Within r2SCAN meta-GGA, orthorhombic Sr3SnO4 (Pmn21, orthorhombic) is found to have a formation enthalpy of -2.6 eV/atom.
pyrochlore Y2Ti2O7 (Fd-3m) was studied in HSE06 hybrid DFT, where its formation enthalpy equals -3.5 eV/atom. When it is measured, the formation enthalpy is -3870 kJ/mol (powder, 298.15 K, oxide melt solution calorimetry).
Within r²SCAN+rVV10, Hg4CdSe5 (I-4m2) is found to have a formation enthalpy of -0.3 eV/atom.
triclinic Mg8Ga4TiO16 (P-1, triclinic) was studied in r2SCAN meta-GGA, where its formation enthalpy equals -2.6 eV/atom.
Cs3Sb2Br9 (P-3m1) was studied in r²SCAN+rVV10, where its formation enthalpy equals -1.3 eV/atom.
hexagonal LuPtAs (P63/mmc, hexagonal) was studied in r2SCAN meta-GGA, where its formation enthalpy equals -1.3 eV/atom.
orthorhombic La3BiCu2O8 (Amm2, orthorhombic) was studied in r2SCAN meta-GGA, where its formation enthalpy equals -2.4 eV/atom.
Within r2SCAN meta-GGA, hexagonal rubidium arsenide (P63/mmc, hexagonal) is found to have a formation enthalpy of -0.4 eV/atom.
Within r2SCAN meta-GGA, rhombohedral Ta2Ru3Sn2 (R3m, rhombohedral) is found to have a formation enthalpy of -0.4 eV/atom.
Within r2SCAN meta-GGA, MgCd7O8 (P3m1) is found to have a formation enthalpy of -1.4 eV/atom.
triclinic MnGe15Te8Se8 (P1, triclinic) was studied in r2SCAN meta-GGA, where its formation enthalpy equals -0.1 eV/atom.
Within r2SCAN meta-GGA, monoclinic YCrOSe2 (C2/m, monoclinic) is found to have a formation enthalpy of -2.1 eV/atom.
Within r2SCAN meta-GGA, cubic NiMn2S4 (Fd-3m, cubic) is found to have a formation enthalpy of -0.8 eV/atom.
monoclinic lithium vanadyl arsenate (P21/m, monoclinic) was studied in r²SCAN+U, where its formation enthalpy equals -2.1 eV/atom.
Within r²SCAN+rVV10, rhombohedral CsNdS2 (R-3m, rhombohedral) is found to have a formation enthalpy of -2.1 eV/atom.
Within r2SCAN meta-GGA, orthorhombic YVB4 (Pbam, orthorhombic) is found to have a formation enthalpy of -0.8 eV/atom.